When InZn2 in C2/m is calculated with rMS-RPBEl, the calculated E_gap is 0.0 eV.
We ran HSE12s on TiRhCu2Al8 in P422 and found that its calculated E_gap is 0.0 eV.
We ran SCAN on ordered Sn0.1Si0.7Ge0.2 in Cm and found that its calculated E_gap is 0.5 eV.
When Mg2Cd4TeSSe4 in C2/m (-2.25% isotropic strain within the (001) plane) is calculated with r²SCAN (remark: doubtful: the gap is so narrow that the bands may be crossed or inverted), the calculated E_gap is 0.1 eV.
When CaAgRhH6 in F-43m is calculated with DD-r²SCANH, the calculated E_gap is 3.9 eV.
When Ge3S4Te2 in P3m1 is calculated with r²SCAN+rVV10, the calculated E_gap is 0.0 eV.
We ran HSE on SnSi7 in Pmm2 and found that its calculated E_gap is 0.9 eV.
We ran AM05 on Zr4Co4ZnAg in C2/m and found that its calculated E_gap is 0.0 eV.
We ran r²SCAN+D4 on Ba2NF in R-3m (under 8 GPa pressure) and found that its calculated E_gap is 0.9 eV.
When GaAlN2 in Pmc21 (-3% biaxial strain in the (001) plane, other dimensions held) is calculated with TASK, the calculated E_gap is 4.7 eV.
When HfMn3P2 in I4mm is calculated with HSE, the calculated E_gap is 0.0 eV.
We ran r²SCAN+D3(BJ) on chalcopyrite zinc tin nitride (+1% isotropic strain within the (001) plane) and found that its calculated E_gap is 0.4 eV.
We ran optPBE-vdW on LaCuPb in P63mc and found that its calculated E_gap is 0.0 eV.
When Au3In in Pm-3m is calculated with sX-LDA, the calculated E_gap is 0.0 eV.
When BaZr0.5Sn0.5O3 (alloy, Pm-3m) is measured, the band gap is 4.2 eV (UV-vis diffuse reflectance at room temperature). When Ba2ZrSnO6 in R-3 is calculated with DD-r²SCANH, the calculated E_gap is 7.0 eV.
When TiVSi in P4/nmm is calculated with HSE, the calculated E_gap is 0.0 eV.
We ran HISS on Ag3CeBi2 in P-3m1 and found that its calculated E_gap is 0.0 eV.
When HfV3N4 in I4/mmm is calculated with HSE, the calculated E_gap is 0.0 eV.
We ran GGA-PBEsol on Ba2SrAs2 in P-3m1 and found that its calculated E_gap is 0.3 eV.
When Y6O in P-31m is calculated with HSE, the calculated E_gap is 0.0 eV.
When SrK2SiS3Se in P1 is calculated with r²SCAN0+SOC, the calculated E_gap is 4.9 eV.
We ran WC on Lu2C3N6 in C2/m (in the unit cell of Y2C3N6) and found that its calculated E_gap is 2.2 eV.
We ran TM on IrRu in C2/m and found that its calculated E_gap is 0.0 eV.
When LiAgZnSiSe3Te in P1 is calculated with GGA-PBEsol, the calculated E_gap is 0.8 eV.